According to PET-OMat-S (machine-learned potential), RbZnBr3 in P63/mmc has a volume of 32.5 Å³ per atom.
At the PET-MAD-S 1.6 (machine-learned potential) level, Al2InB3N6 in P31m shows a volume of 8.9 Å³ per atom.
According to GGA-PBE, Ag12AlSiSb2 in Fmm2 has a volume of 18.7 Å³ per atom.
At the rev-vdW-DF2 level, PtPdSe3Te in P21 shows a volume of 22.8 Å³ per atom.
According to SevenNet-0 (machine-learned potential), CoNi2 in P-3m1 has a volume of 10.9 Å³ per atom.
According to GGA-PBE, ZrSnSe4 in Imma has a volume of 27.7 Å³ per atom.
At the r²SCAN level, Y2Re4SiGeC2 in Amm2 shows a volume of 15.8 Å³ per atom.
At the GGA-PBEsol level, TaTe4 in P4/mcc shows a volume of 28.5 Å³ per atom. In the lab, TaTe4 (P4cc) shows a volume of 28.89 Å³/atom (diffraction).